First-principles data

Compound & Symmetry & System & measured & Functional & Remark & Result \\
\hline
Hf$_2$KLaO$_6$ & No. 123 & P = 1.5 GPa & - & r²SCAN+D3(BJ)-ATM & - & calculated smallest direct gap 4.211 eV \\
HfC & R3m & -2.4% biaxial strain in the (11-20) plane & unstrained HfC (Fm-3m): density = 12.6 g/cm³ (theoretical density) & GGA-PBEsol & - & lattice constant a 3.570 Å; lattice constant c 88.52 Å; density 10.38 g/cm³; mean distance to the nearest neighbour 2.140 Å; shortest distance from C to its first shell of neighbours 2.109 Å; longest distance from C to its first shell of neighbours 2.187 Å \\
tetragonal YNbO4 & I41/a & - & - & GGA-PBE & - & formation energy -3.21 eV/atom \\
In2GaAlN4 & I-4 & -1.5% biaxial strain in the (001) plane & - & PBE0@PBE & - & calculated band gap 2.73 eV \\
AgCa$_2$Sn & No. 38 & biaxially strained by +1.2% in the (100) plane & - & revPBE & - & volume 29.8 Å³/atom \\
cubic CsI$_3$Sn & - & -2.4% biaxial strain parallel to (111), zero out-of-plane strain & - & GGA-PBE & doubtful & energy relative to the unstrained cell 6.680 meV/atom \\
Ru$_5$Ta$_3$W$_2$ & No. 10 & P = 16 GPa & - & GGA-PBE & - & lattice constant a 6.842 Å; lattice constant b 2.943 Å; lattice constant c 7.420 Å; density 15.89 g/cm³; mean distance to the nearest neighbour 2.600 Å; shortest distance from W to its first shell of neighbours 2.604 Å \\
AlCd$_2$InO$_5$ & No. 194 & - & - & MACE-MPA-0 (machine-learned potential) & without LO-TO splitting & highest zone-center phonon 624 cm-1 \\
BaMnSb$_2$ & No. 139 & [110] axis strained uniaxially by +1% & - & SevenNet-l3i5 (machine-learned potential) & - & energy relative to the unstrained cell 0.418 meV/atom; uniaxial stress, positive in tension 0.436 GPa \\
S$_2$Te$_2$TiW & No. 187 & - & - & PBE+D3(BJ) & - & formation energy -0.67 eV/atom \\
vacancy-ordered double perovskite Cl$_6$Cs$_2$Sn & - & - & highest zone-centre phonon = 308 cm⁻¹ (vacancy-ordered double perovskite, powder, Raman spectroscopy) & rVV10 & without LO-TO splitting & highest zone-center phonon 277 cm-1 \\
HfSe$_2$Te$_2$V & - & isolated sheet & - & GGA-PBEsol & - & density of states within about 0.2 eV of the Fermi level 0.542 states/eV per atom; spin polarisation near the Fermi level 70.95 %; largest spin moment on one atom 1.451 μB \\
19H-CSi & - & biaxially strained by +0.75% in the (11$\bar{2}$0) plane & unstrained CSi (P3m1): volume = 10.34 Å³/atom (diffraction) & GGA-PBEsol & - & volume 10.5 Å³/atom \\
O$_2$Si & No. 141 & - & - & MACE-MPA-0 (machine-learned potential) & - & energy relative to the P6222 structure 253.3 meV/atom \\
SnO2 & P42/mnm & on the lattice of PbO2 & unstrained SnO2 (rutile, P42/mnm): Poisson's ratio = 0.294 (298 K, Hill average from single-crystal constants, ultrasonic pulse), longitudinal speed of sound = 6.91 km/s (polycrystal), transverse speed of sound = 3.818 km/s (298 K, Hill average from single-crystal constants, ultrasonic pulse), Debye temperature = 554.8 K (298 K, from elastic constants, Hill average of measured single-crystal constants) & PET-OMAD-S (machine-learned potential) & - & elastic constant C44 61.50 GPa; Poisson's ratio (Hill average) 0.182; longitudinal speed of sound in a polycrystal 4.951 km/s; transverse speed of sound in a polycrystal 3.087 km/s; elastic Debye temperature 417.1 K \\
C$_3$Ge$_3$Si$_2$ & No. 6 & +2.4% biaxial strain parallel to (100), zero out-of-plane strain & - & MACE-MPA-0 (machine-learned potential) & - & energy relative to the unstrained cell 13.39 meV/atom; mean in-plane stress, positive in tension 5.934 GPa \\